We ran DFT (PBE) on SnCSiO6 [P2] and found that its electron effective mass is 0.66 m_e.
When ZrMo3Fe3Sn6 [Cmm2] is calculated with DFT (PBE), the magnetic moment is 0.59 μB/atom.
When Zr2N [P42/mnm] (-4.5% biaxial strain in the (001) plane) is calculated with PW91, the density of states within about 0.2 eV of the Fermi level is 0.583 states/eV per atom.
We ran revPBE on a two-dimensional structure of SnSb2S2Te2 (+1% biaxial strain in its plane) (remark: doubtful) and found that its electron affinity is 4.21 eV.
We ran r2SCAN meta-GGA on hexagonal iron germanide [P6/mmm] (+3.6% shear strain between [0001] and [1-100]) and found that its density of states within about 0.2 eV of the Fermi level is 0.555 states/eV per atom, its spin polarisation near the Fermi level is -6.91 % and its largest spin moment on one atom is 2.132 μB. Measurements on unstrained FeGe (B35-type hexagonal kagome (CoSn type), P6/mmm) find an ordered moment of 1.5 μB (single crystal, for Fe, neutron scattering).
We ran LAK on a sheet of HfZrSn4S12 (+2% uniaxial strain along a shortest lattice vector) and found that its theoretical smallest direct gap is 1.757 eV.
When TlPbCl2Br [Pmma] is calculated with WC, the theoretical smallest direct gap is 2.026 eV.
We ran DFT-LDA on Ru [Im-3m] and found that its density of states within about 0.2 eV of the Fermi level is 1.881 states/eV per atom and its mean Fermi velocity is 3.843 10⁵ m/s.